Q: What does rev-vdW-DF2 give for ordered GeTe0.5Se0.5 (space group P4/mmm)?
A: The B0 is 54 GPa.
Experiment gives GeTe0.5Se0.5 (alloy, R3m) a bulk modulus of 43 GPa (synchrotron powder XRD in a diamond anvil cell).

Task: estimate the DFT (PBEsol) result for silver-site vanadium in chalcopyrite AgGaS2 (space group I-42d) (1 out of 8).
Answer: energy of substitution 0.86 eV

Task: estimate the rev-vdW-DF2 result for the V_S× defect (next to 1 Nb and 2 W) in NbW3S6Se2 (space group Imm2) (supercell size: 24 atoms, reference: pure elements) (remark: doubtful: it includes the strain energy of another functional's geometry).
Answer: formation enthalpy 3.39 eV

Task: estimate the r2SCAN meta-GGA result for Sn substituting for Mg in MgO (space group Fm-3m) (1 in 16).
Answer: energy of substitution 7.15 eV

Task: estimate the DFT-LDA result for Cs3AuGe4 (space group Pmmn).
Answer: calculated band gap 0.89 eV

Q: What does HISS give for the As_Si defect in HfNi2Si2 (space group I4/mmm) (1 out of 18)?
A: The density of states within about 0.4 eV of the Fermi energy is 0.290 states/eV per atom.

Q: What does HSE06 hybrid DFT give for the V_N× defect (site 1 of 4) in Hf4CN3 (space group C2/m) (supercell size: 48 atoms, reference: pure elements) (remark: doubtful: it includes the strain energy of another functional's geometry)?
A: The formation enthalpy is 3.30 eV.

Task: estimate the r2SCAN+SOC result for the (001) surface plane of Zn2ZrGe2 (space group Cmcm) (3.8 Å thick film) (remark: doubtful: it includes the strain energy of another functional's geometry).
Answer: γ_surf 1.17 J/m2

Task: estimate the DFT (PBEsol) result for the Y_Gd defect in MgGdAg (space group P31m) (1 out of 9) (remark: not the ground state).
Answer: density of states within about 0.4 eV of the Fermi energy 1.496 states/eV per atom, spin polarization ratio near the Fermi energy -40.53 %, total magnetic moment per cell 58.55 Bohr magnetons and largest atomic spin magnetic moment 7.071 Bohr magnetons

Q: What does DFT (PBEsol) give for the (10-10) surface plane of PdNi2Au3Sn6 (space group P-3m1) (3.6 Å thick film)?
A: The workfunction is 4.42 eV.

Task: estimate the DFT (PBEsol) result for the (100) surface of Ba2MnB2O6 (space group C2/m) (12.5 Å film) (remark: not the ground state).
Answer: net magnetic moment μ 0.45 Bohr magnetons per atom

Task: estimate the GFN1-xTB (tight binding) result for the Ge_i× defect in ordered Sn0.125Ge0.875 (space group C2/m) (32 atoms/cell).
Answer: density of states within about 0.4 eV of the Fermi energy 0.192 states/eV per atom

Q: What does PET-OMat-S (machine-learned potential) give for the (110) surface plane of Cs3Au2Br (space group P4/mmm) (5.9 Å thick film)?
A: The γ_surf is 0.11 J/m2.

Q: What does vdW-DF3-opt2 give for the (11-20) surface plane of InGa4Bi (space group P6/mmm) (7.1 Å thick film) (remark: doubtful: it includes the strain energy of another functional's geometry)?
A: The γ_surf is 0.47 J/m2.

Task: estimate the r2SCAN meta-GGA result for the V_Hf× defect (next to 12 Al, 1 Hf and 3 Sc) in ScHf3Al8 (space group P3m1) (supercell size: 36 atoms, reference: pure elements).
Answer: formation enthalpy 2.39 eV

Q: What does r2SCAN meta-GGA give for Sc4GeBiTe2 (space group P2/m)?
A: The calculated band gap is 0.00 eV.

Q: What does DFT (PBEsol) give for CaBiSbO4 (space group Cm)?
A: The effective mass of electrons is 0.59 m₀.

Q: What does r2SCAN meta-GGA give for ordered Mg0.2Zn0.4Hg0.4S0.6Se0.4 (space group C2)?
A: The effective mass of electrons is 0.13 m₀.

Task: estimate the BEEF-vdW result for the Sn_Ta defect (site 2 of 2) in 4Hb-TaS2 (1 out of 12).
Answer: energy of substitution 4.02 eV

Task: estimate the optB88-vdW result for ScZr2Al3 (space group Imma).
Answer: density of states within about 0.4 eV of the Fermi energy 0.775 states/eV per atom

Q: What does optB88-vdW give for the Va_Ga× defect in MgV2Ga4 (space group I4/mmm) (28 atoms/cell)?
A: The density of states within about 0.4 eV of the Fermi energy is 0.641 states/eV per atom.

Q: What does WC give for AlGaSeSTe (space group Cc)?
A: The calculated band gap is 1.79 eV.

Q: What does r2SCAN+rVV10 give for SrO4Cl2 (space group Ccce)?
A: The calculated band gap is 2.96 eV.

Q: What does DFT-LDA give for the Ge_C defect (site 5 of 8) in Ti3Si5C8 (space group R3m) (12.5% Ge-doped)?
A: The calculated HOMO-LUMO energy gap ΔEHL is 0.000 eV.

Q: What does DFT (PBEsol) give for the V_O× defect (next to 1 Si and 2 Ti) in HfTi2SiO8 (space group P2) (24 atoms/cell)?
A: The calculated largest energy gap near the Fermi level is 2.307 eV and the calculated HOMO-LUMO energy gap ΔEHL is 0.000 eV.

Q: What does HISS give for the (010) surface of In2Ga2P3As (space group Cm) (6.0 Å film)?
A: The calculated minimum direct band gap is 1.984 eV.

Task: estimate the r2SCAN meta-GGA result for a neutral Y vacancy (next to 1 Cu and 6 Pd) in Y4Pd3Cu (space group Pmm2) (32-atom cell, from the pure elements).
Answer: formation enthalpy 3.20 eV

Task: estimate the r2SCAN+SOC result for the (11-20) surface plane of Ti2Mo3 (space group R-3m) (8.8 Å thick film).
Answer: γ_surf 2.49 J/m2

Q: What does rev-vdW-DF2 give for AuSb2F12 (space group P-1)?
A: The cell volume per atom is 14.7 Å^3/atom.

Q: What does DSH give for a neutral Se-on-S antisite (site 2 of 3) in WMoS3Se (space group Cm) (36-atom cell)?
A: The calculated largest energy gap near the Fermi level is 1.398 eV and the calculated HOMO-LUMO energy gap ΔEHL is 1.398 eV.

Q: What does PET-OMAD-S (machine-learned potential) give for In3GaAl2P6 (space group C222)?
A: The formation enthalpy is -0.34 eV atom⁻¹.

Task: estimate the HSE06 hybrid DFT result for K3Na3BiSb (space group Cm) (remark: doubtful: it includes the strain energy of another functional's geometry).
Answer: ΔE_mix vs. P3m1 K3Na3Bi2 and P3m1 K3Na3Sb2 0.566 meV atom⁻¹